1. Au2ZnSiS4 [I-42m]: r²SCAN+SOC average electron effective mass 0.15 m₀
2. MnHfF6 [R-3], on the lattice of MnTiF6: HSE06 theoretical E_g 5.90 eV
3. Rh2PtCu3 [Amm2], +6.75% shear strain between [100] and [010]: PET-MAD-S 1.6 (machine-learned potential) lowest q = 0 optical phonon frequency ν_opt (minus sign if imaginary) 110.7 cm^-1
4. Rb2TaSBr5 [I4mm]: r²SCAN E_form -1.63 eV per atom
5. SrIrCoB2 [I-4m2]: AM05+SOC theoretical E_g 0.00 eV
6. TlPbI3 [I4/mcm]: r²SCAN average electron effective mass 0.19 m₀
7. ScAuSe2 [P-3m1]: WC theoretical smallest valence-to-conduction band gap at the same k-point 0.639 eV
8. BaFeRhP2 [I-4m2]: GGA-PBEsol lowest q = 0 optical phonon frequency ν_opt (minus sign if imaginary) 89.82 cm^-1
9. Sn2Si3Ge5 [R3m]: GGA-PBEsol (remark: without LO-TO splitting) maximum zone-center phonon frequency (no LO-TO splitting) 381 cm^-1
10. ZrNbRuC [P63mc]: LDA average volume per atom 13.9 Å3/atom
11. zinc-blende GaN [F-43m], at 4 GPa: PET-OMat-S (machine-learned potential) (remark: without LO-TO splitting) maximum zone-center phonon frequency (no LO-TO splitting) 531 cm^-1; vs observed: GaN (F-43m) at ambient pressure: highest zone-centre phonon 552 cm⁻¹
12. CaPdH2 [R-3m]: BEEF-vdW lowest q = 0 optical phonon frequency ν_opt (minus sign if imaginary) 114.3 cm^-1
13. InAl2P3 [Imm2]: GFN1-xTB (tight binding) average volume per atom 23.0 Å3/atom
14. Rb2BaSrI6 [R3]: r²SCAN E_form -2.03 eV per atom
15. BaSrIn4S4Se4 [C222], at 4 GPa: GGA-PBEsol (remark: without LO-TO splitting) maximum zone-center phonon frequency (no LO-TO splitting) 356 cm^-1
16. KAgTe [P63/mmc]: GGA-PBEsol average electron effective mass 0.06 m₀
17. KTl2Br3 [Immm]: revTPSS theoretical E_g 3.03 eV
18. AlVPd2 [P4/mmm]: HSE06 E_form -0.59 eV per atom
19. MgZnAl [F-43m]: r²SCAN E_form -0.01 eV per atom
20. Sn2GePb5 [Pm], +3% biaxial strain in the (001) plane: PET-OMat-S (machine-learned potential) (remark: without LO-TO splitting) maximum zone-center phonon frequency (no LO-TO splitting) 152 cm^-1
21. Cd2GaPN4 [Pmn21], on the lattice of Cd2InPN4: PET-OMat-S (machine-learned potential) lowest q = 0 optical phonon frequency ν_opt (minus sign if imaginary) 73.66 cm^-1
22. Y3RhGa3Si2 [P-62m]: GGA-PBEsol D(E) averaged from about 0.2 eV below to about 0.2 eV above E_F 0.256 states/eV per atom, Voigt–Reuss–Hill shear modulus 71.47 GPa, Hill-averaged Young's modulus 174.8 GPa, C11 175.2 GPa, C12 58.70 GPa, C13 70.58 GPa
23. MgPtCuGa [F-43m]: rVV10+SOC lowest q = 0 optical phonon frequency ν_opt (minus sign if imaginary) 88.68 cm^-1
24. Pt2AgZn [P4/mmm], at 6 GPa: PET-OMat-S (machine-learned potential) lowest q = 0 optical phonon frequency ν_opt (minus sign if imaginary) 75.39 cm^-1
25. Ti2RhAl3 [P3m1]: GGA-PBEsol bulk modulus K 118 GPa
26. PdSe6Br2 [P-1]: rVV10 (remark: without LO-TO splitting) maximum zone-center phonon frequency (no LO-TO splitting) 247 cm^-1
27. zinc-blende CuO, +2.4% uniaxial strain along [110]: r²SCAN (remark: without LO-TO splitting) maximum zone-center phonon frequency (no LO-TO splitting) 322 cm^-1; vs observed: unstrained CuO (monoclinic (tenorite), C2/c): highest zone-centre phonon 625 cm⁻¹ (powder, 300 K, Raman spectroscopy)
28. YNb2Ru3 [P4/mmm]: GGA-PBEsol C33 200.8 GPa, C44 57.29 GPa, ħω_p (directional average) 3.887 eV, unscreened plasma energy in the basal plane 3.847 eV, c-axis Drude plasma frequency 3.966 eV, bulk resistivity × MFP, directional mean 11.78 10⁻¹⁶ Ω m²
29. BaSrAuGa [R3m]: PET-MAD-S 1.6 (machine-learned potential) Voigt–Reuss–Hill shear modulus 5.00 GPa, Hill-averaged Young's modulus 13.45 GPa, C11 45.42 GPa, C12 12.99 GPa, C13 4.92 GPa, C33 14.63 GPa
30. Au3BiS4 [I-42m]: LDA average volume per atom 23.3 Å3/atom
31. Pd2AuIn4 [C2/m], +3% shear strain between [010] and [001]: r²SCAN (remark: doubtful: the k-mesh, or the interpolation on it, may be too coarse) lowest q = 0 optical phonon frequency ν_opt (minus sign if imaginary) 62.14 cm^-1
32. NbAsP [P4/nmm]: GGA-PBEsol crystallographic density D_x 6.961 g/cm³, nearest-neighbor distance averaged over all atoms 2.591 Å, lattice parameter along the a axis 3.515 Å, unit-cell edge length c 7.675 Å, average of the 9 shortest interatomic distances from the Nb site 2.664 Å